| Compound | Symmetry | Case | Method | Remark | Result | lab value |
|---|---|---|---|---|---|---|
| C14 Laves phase TiCr2 | - | - | r2SCAN+D4 | - | volume 13.2 Å³ per atom | volume 14.05 Å³/atom (diffraction) |
| Tm2S3 | Ia-3 | - | r2SCAN+rVV10 | - | volume 24.1 Å³ per atom | volume 24.35 Å³/atom (diffraction) |
| beryllium telluride | F-43m | - | r2SCAN+rVV10 | - | static dielectric constant 8.1 | - |
| PbCl2-type barium diiodide | - | - | r2SCANh | - | formation energy -2.14 eV per atom | formation enthalpy -605.4 kJ/mol (C23, 298 K) |
| Mg10Si3O14(OH)4 | Pnn2 | - | B3LYP | - | volume 9.0 Å³ per atom | volume 8.94 Å³/atom (diffraction) |
| BaSn5 | P6/mmm | - | BLYP | - | lattice constant a 5.603 Å; lattice constant c 7.456 Å | a = 5.37, c = 7.097 Å (hexagonal, single crystal, 300 K, single-crystal X-ray diffraction) |
| zinc tantalate | P4_2/mnm | crystal structure from r2SCAN with D4 dispersion | r2SCAN meta-GGA | of the electrons alone, at long wavelengths | refractive index 2.26; birefringence 0.0792 | - |
| B6P | R-3m | - | r2SCAN+rVV10 | - | formation energy -0.33 eV per atom | formation enthalpy -129.7 kJ/mol (298 K, from white phosphorus; uncertainty up to 25 kcal/mol; assumed Debye temperature used, vapour equilibrium) |
| orthorhombic lithium gallium disulfide | - | - | vdW-DF-cx | - | lattice constant a 6.530 Å; lattice constant b 7.870 Å; lattice constant c 6.245 Å | a = 6.513, b = 7.863, c = 6.218 Å (diffraction, on the paper's own axes) |
| alpha-copper indium selenide | - | - | r2SCAN0 | - | theoretical band gap 1.76 eV | band gap 1.02 eV (chalcopyrite, approximate) |
| Ba3ThSe7 | Imm2 | - | r2SCANh | - | formation energy -1.97 eV per atom | - |
| indium mononitride | - | - | BLYP | - | elastic constant C33 196 GPa; elastic constant C44 47.7 GPa; elastic constant C66 54.9 GPa | InN (P63mc): C33 265 GPa (film, grazing-incidence inelastic x-ray scattering), C44 55 GPa (film, grazing-incidence inelastic x-ray scattering), C66 58 GPa (film, grazing-incidence inelastic x-ray scattering) |
| SrIn2As2 | P6_3/mmc | - | vdW-DF2 | - | elastic constant C33 65.3 GPa; elastic constant C44 21.7 GPa; elastic constant C66 25.4 GPa | - |
| C15 ZrFe2 | - | - | vdW-DF2 | - | net magnetic moment 1.02 μB per atom | saturation moment per atom 1.04 μB (cubic Laves, polycrystal, 4.2 K, saturation magnetization) |
| trinickel boride | Pnma | - | HSE06+D3 | - | formation energy -0.20 eV per atom | formation enthalpy -88.9 kJ/mol, or -0.23 eV/atom (orthorhombic, 298 K) |
| Ca2InNbO6 | P2_1/c | - | r2SCANh | - | theoretical band gap 4.95 eV | - |
| half-Heusler ZrCoSb | F-43m | - | rVV10 | - | volume 19.4 Å³ per atom | - |
| Lu5Ge3 | P6_3/mcm | - | PBE0 | - | lattice constant a 8.292 Å; lattice constant c 6.226 Å | a = 8.24, c = 6.17 Å (hexagonal) |
| lillianite Pb3Bi2S6 | - | - | vdW-DF3-opt2 | - | theoretical least direct gap 0.68 eV | - |
| rock-salt europium monotelluride | - | - | HSE06 hybrid DFT | without LO-TO splitting | highest zone-center phonon frequency 101 cm⁻¹ | EuTe (Fm-3m): highest zone-centre phonon 110 cm⁻¹ (at 5 K, by far-infrared transmission, on a film) |
| chalcopyrite copper indium ditelluride | - | - | DFT (PBE) | - | longitudinal speed of sound 3.46 km/s; transverse speed of sound 1.84 km/s; Debye temperature 192 K | longitudinal speed of sound 3.516 km/s (polycrystal, 295 K, ultrasonic pulse-echo), transverse speed of sound 1.85 km/s (at room temperature, by ultrasonic pulse-echo, on a polycrystal), Debye temperature 197.5 K (polycrystal, from elastic constants, pulse-echo overlap sound velocities) |
| FeTe2O5Br | P2_1/c | - | RPBE | it relaxed far from the starting structure | formation energy -0.85 eV per atom | - |
| Ti4Ni2O | Fd-3m | - | vdW-DF3-opt2 | - | spin moment of Ti 0.05 μB; spin moment of Ni 0.04 μB | - |
| ScSI | Pmmn | - | r2SCAN+rVV10 | - | volume 29.5 Å³ per atom | - |